Simulation summary

| crystal | symmetry | case | method | volume [Å³/atom] | measured |
|---|---|---|---|---|---|
| rhombohedral ordered GaP₀.₆Sb₀.₄ | R3m | +1.6% uniaxial strain along [11-20] | DFT-LDA | 23.0 | - |
| PH2F3 | Cmcm | at 2 GPa | rVV10 | 10.2 | - |
| ZnSe | - | +0.75% uniaxial strain along [110] | mBEEF | 23.2 | unstrained ZnSe (F-43m): volume 22.76 Å³/atom (diffraction) |
| rhombohedral MnPtCl₆ | R3̄ | - | HSE06 hybrid DFT | 22.6 | - |
| tetragonal ordered Cs₀.₅Li₀.₅I | P4/nmm | - | GAM | 45.2 | - |
| cubic Sc₃BSn | Pm3̄m | - | PET-OMAD-S (machine-learned potential) | 19.5 | volume 19.10 Å³/atom (diffraction) |
| tetragonal MoGeSi | I4mm | - | PET-OMAD-S (machine-learned potential) | 14.0 | - |
| monoclinic Cs₂LaBiS₄ | P2/m | - | SevenNet-l3i5 (machine-learned potential) | 32.2 | - |
| rhombohedral PbHfO₃ | R3m | -1.5% biaxial strain in the (0001) plane | DFT (PBEsol) | 13.8 | unstrained PbHfO3 (Pbam): volume 14.12 Å³/atom (diffraction) |
| NaBeN | P63/mmc | - | MACE-MPA-0 (machine-learned potential) | 10.6 | - |
| monoclinic KBr₂ | C2/m | - | r2SCAN meta-GGA | 39.2 | - |
| orthorhombic MgHg₄SeTe₄ | Imm2 | at 4 GPa | DFT-LDA | 30.1 | - |
| Janus SnSSe | P3m1 | - | r²SCAN+D3(BJ) | 24.6 | - |
| trigonal InAl₅P₆ | P3m1 | - | r2SCAN meta-GGA | 21.4 | - |
| rhombohedral CuAlTe₂ | R3m | - | HSE06 hybrid DFT | 27.8 | - |
| tetragonal Li₂AlH₅ | P4/mmm | - | vdW-DF3-opt1 | 9.9 | - |
| rhombohedral La₂IrTe | R3̄m | - | HSE06 hybrid DFT | 30.1 | - |
| cubic LiTaIrAl | F4̄3m | at 4 GPa | vdW-DF3-opt1 | 14.1 | - |
| cubic ordered Mg₀.₂₅Cd₀.₇₅S | P4̄3m | -1.6% biaxial strain in the (001) plane | r2SCAN meta-GGA | 24.4 | - |
| tetragonal Hf₂AgIn | P4/mmm | - | r2SCAN meta-GGA | 20.3 | - |
| BeZn3Se4 | P-4m2 | - | MACE-MPA-0+D3(BJ) (machine-learned potential) | 21.2 | - |
| tetragonal In₂GaAlSb₄ | I4̄ | - | HSE06 hybrid DFT | 31.9 | - |
| hexagonal Mg₂ScZn₆ | P6/mmm | - | vdW-DF | 17.4 | - |
| Na2Cu2TiTe4 | C2/m | - | r2SCAN meta-GGA | 24.8 | - |